r²SCAN predicts that a (101)-oriented AlZr2 surface (I4/mcm, No. 140) (8.5 Å thick) has a work function of 3.61 eV.
r2SCAN+rVV10 gives a neutral antimony-site vacancy in Ge2SbScTe5 (P3m1, No. 156) (36-atom supercell, referenced to the pure elements) a formation energy of 1.09 eV.
r²SCAN gives Mo4SSeTe6 (Pm, No. 6) a calculated widest gap near the Fermi level of 0.726 eV and a calculated gap between filled and empty levels of 0.726 eV.
GGA-PBE predicts that the (001) surface of Ta3V2C5 (Immm) (15.3 Å film) has a density of states within about 0.2 eV of the Fermi level of 0.536 states/eV per atom.
HSE06@PBE gives a two-dimensional structure of S2W (P6_3/mmc, No. 194) (4-layer) an ionization potential of 5.27 eV. In experiments on S2W (R3m), the ionisation energy is 5.74 eV (film, 1 layer).
GGA-PBEsol predicts that a (010)-oriented Mo2Ta3 surface (Fmmm, No. 69) (9.2 Å thick) has a density of states within about 0.2 eV of the Fermi level of 0.942 states/eV per atom.
HSE03 gives aluminum-site mercury in Al2LaO6Y (Imm2, No. 44) (1/8 substitution) a calculated widest gap near the Fermi level of 4.011 eV, a calculated gap between filled and empty levels of 0.868 eV, a net spin moment of the cell of 1 μB and a largest spin moment on one atom of 0.242 μB.
GGA-PBEsol predicts that a (10-10) thin film of NZr (~11 Å thick, outermost N replaced by As) has a work function of 4.91 eV.
HSE06@PBE predicts that a (110)-oriented antifluorite Na2Se surface (9.7 Å thick) has a calculated band gap of 2.90 eV.
PBE+D3 gives Ga substituting for Si (site 4 of 5) in GeSi5N8 (Pm) (1 in 10) (remark: doubtful: it includes the strain energy of another functional's geometry) a substitution energy of 3.84 eV.
PW91 gives Al2InN4Y (Cmmm, No. 65) (remark: doubtful) a hole mass (harmonic mean over directions) of 0.622 m_e.
PBE+D3(BJ) gives CdS3Sn (R3m, No. 160) a lattice constant a of 3.844 Å, a lattice constant c of 25.30 Å, a density of 5.037 g/cm³, a mean distance to the nearest neighbour of 2.565 Å and a mean spacing of the layers of 8.432 Å.
SevenNet-0 (machine-learned potential) gives naquite (FeSi) a volume of 11.0 Å³/atom.
GGA-PBE gives a (100)-oriented As3GaIn2 surface (Imm2, No. 44) (8.5 Å thick) a surface energy of 0.45 J/m2.
GGA-PBE gives the (110) surface of NiCu2Al (F-43m) (6.0 Å film) a density of states within about 0.2 eV of the Fermi level of 0.492 states/eV per atom.
WC gives a (010)-oriented Hg3Se2Te2Zn surface (Cm, No. 8) (6.6 Å thick) (remark: doubtful: it includes the strain energy of another functional's geometry) a surface energy of 0.30 J/m2.
DFT-LDA predicts that SiSn (Pmm2, No. 25) has a calculated gap between filled and empty levels of 0.000 eV.
DFT-LDA predicts that a (001)-oriented α-PbO2-type O2Sn surface (5.3 Å thick) has an electron affinity of 6.71 eV. Experiment gives O2Sn (rutile, P42/mnm) an electron affinity of 4.5 eV (approximate, from conduction band minimum versus vacuum).
GGA-PBE predicts that a (010)-oriented marcasite FeS2 surface (Pnnm, No. 58) (10.8 Å thick) (remark: doubtful) has a mean distance to the nearest neighbour of 2.192 Å, a distance between the film's outermost nuclei of 9.482 Å and a shortest distance between two atoms of 2.114 Å.
GGA-PBE gives a (001)-oriented AlW2 surface (Fmmm, No. 69) (19.6 Å thick) a density of states within about 0.2 eV of the Fermi level of 0.716 states/eV per atom.
SevenNet-l3i5+D3(BJ) (machine-learned potential) gives selenium-site chlorine (site 3 of 4) in Se4SnTi (P3m1, No. 156) (1/16 substitution) a substitution energy of -0.88 eV.
HSE06@PBE gives a two-dimensional structure of BiSb3Te6 an ionization potential of 5.30 eV.
PBE+D3(BJ) gives a (11-20)-oriented AlGaN2 surface (P3m1, No. 156) (6.3 Å thick) an ionization potential of 5.85 eV.
PBE+D3(BJ) gives a two-dimensional structure of HfTaTe4 (P2/m, No. 10) (1-layer) a work function of 4.41 eV.